DFT results

Crystal; Symmetry; Case; Method; Remark; Result; experimental value
NbWO4; No. 22; -; LDA; -; "density 8.641 g/cm³; mean distance to the nearest neighbour 1.978 Å; mean distance from Nb to its 6 nearest neighbours 2.027 Å; mean distance from W to its 6 nearest neighbours 2.016 Å"; -
YScSi3N4O3; No. 35; -; MACE-MPA-0 (machine-learned potential); -; highest zone-centre vibration of the computed cell 1076 cm⁻¹; -
Ba2LiOsO6; No. 225; tungsten substituting for osmium, 1 of 4 replaced; revPBE; doubtful: it includes the strain energy of another functional's geometry; substitution energy -4.5 eV; -
NaAlGe; No. 129; (100) face, 8.3 Å thick layer; r2SCAN; -; electron affinity 3.1 eV; -
SnSiGe2; No. 160; -; PBE; -; density of states within about 0.4 eV of the Fermi level 0.087 states/eV per atom; -
Hf2ZrSnO8; No. 42; neutral vacancy on the oxygen sublattice (3-fold site), 24-atom cell, chemical potentials of the pure elements; PBEsol; doubtful: a label or description may not fit the structure that was computed; formation energy 3.4 eV; -
CuGaAsCl; No. 9; (010) face, 3.9 Å thick layer; PBE; -; surface energy 0.1 J/m2; -
Al4As2PSb; No. 8; -; PBE; doubtful; mean electron effective mass 0.34 m_e; -
MgZnO2; C2/m; (010) surface, 7.5 Å film; vdW-DF-cx; -; ionization energy 4.4 eV; -
Cs2BrCl; No. 225; -; PET-OMAD-S (machine-learned potential); -; volume 36 Å³/atom; -
KHg2; -; (110) surface slab, thickness of about 9 Å, with substitution of the outermost Hg by Ag; PBEsol; -; "mean distance to the nearest neighbour 3.004 Å; height between the outermost atoms 7.048 Å; distance from a replaced site to the nearest atom of the rest of the film 2.760 Å"; -
hcp Au; No. 194; (0001) face, 7.3 Å thick layer; PBE; doubtful: it includes the strain energy of another functional's geometry; surface energy 0.6 J/m2; Au (Fm-3m): mean surface energy 1.4 J/m² (solid-vapor)
1T-Li2MnO2; -; (0001) face, 15.7 Å thick layer; PBE+U; -; net magnetic moment 1.0 μB/atom; -
face-centered cubic Pt; -; -; PBE; -; volume 16 Å³/atom; volume 15.08 Å³/atom (diffraction)
SnGe13Si2; P3m1; -; PW91; -; calculated gap between filled and empty levels 0.000 eV; -
In6As3Sb2P; No. 157; -; PBEsol; -; "density 5.539 g/cm³; mean distance to the nearest neighbour 2.628 Å; lattice constant a 7.568 Å; lattice constant c 7.181 Å; mean distance from Sb to its 4 nearest neighbours 2.795 Å; mean distance from P to its 4 nearest neighbours 2.543 Å"; -
K2PdC2; P-3m1; (11-20) surface, 10.4 Å film; LDA; -; calculated smallest direct gap 1.204 eV; bulk K2PdC2 (P-3m1): smallest direct gap 2.55 eV (powder, diffuse reflectance)
FeNiPt2; No. 123; -; PBEsol; doubtful: the cell and its end members may not have kept one structure; energy of mixing from FeNi3 and FePt3 in the Pm-3m structure -44.38 meV/atom; -
Cd2Zn4S3Se3; No. 8; -; Stillinger-Weber (force field); -; bulk modulus 73 GPa; -
Al5In3P2As2Sb4; No. 8; -; PET-OMat-S+D3(BJ) (machine-learned potential); -; bulk modulus 58 GPa; -
wurtzite AlP; P63mc; (11-20) surface, 9.7 Å film; LDA; -; ionization energy 5.7 eV; -
SnGe2Si5; No. 6; -; GFN1-xTB (tight binding); -; volume 24 Å³/atom; -
ScAlN2; R3m; (11-20) surface, 6.6 Å film; r2SCAN; -; "mean distance to the nearest neighbour 1.894 Å; distance between the film's outermost nuclei 5.137 Å; shortest distance between two atoms 1.812 Å"; -
Sn4S7O; No. 1; -; MACE-MPA-0+D3(BJ) (machine-learned potential); -; formation energy -0.5 eV/atom; -
Cd3HgS3Se; No. 156; antimony substituting for cadmium (site 2 of 3), 1 of 12 replaced; PBE; -; "lattice constant a 4.312 Å; lattice constant c 13.87 Å; mean distance from the doped site to its 4 nearest neighbours 2.680 Å; change in volume per atom 2.486 %"; -
Cd3CoS4; No. 38; neutral vacancy on the cobalt sublattice, 32-atom host supercell; PBE; doubtful: the moment doesn't fit the electron count, so bands are partly filled on this k-mesh; "net spin moment of the cell 7.595 μB; largest spin moment on one atom 2.009 μB"; -
In2GaSb3; No. 6; tin substituting for antimony (site 2 of 6), 1 of 12 replaced; LAK; doubtful: it includes the strain energy of another functional's geometry; substitution energy 1.0 eV; -
LuZrPtAu3; Cm; -; SevenNet-l3i5 (machine-learned potential); -; formation energy -0.9 eV/atom; -
TaMoSe4; Cm; neutral Se vacancy (site 1 of 4), 36-atom cell; r2SCAN; -; density of states within about 0.4 eV of the Fermi level 0.407 states/eV per atom; -
La2LuAlO6; No. 12; -; PBEsol; -; "highest zone-centre vibration of the computed cell 696.6 cm⁻¹; hole mass (harmonic mean over directions) 1.370 m_e"; -
B1 ScN; -; -; HSE06; -; calculated smallest direct gap 1.987 eV; smallest direct gap 2.1 eV (rock-salt)
TiCrI6; No. 146; two-dimensional crystal, 2-layer-thick film; PBE+D3(BJ); -; work function 4.7 eV; -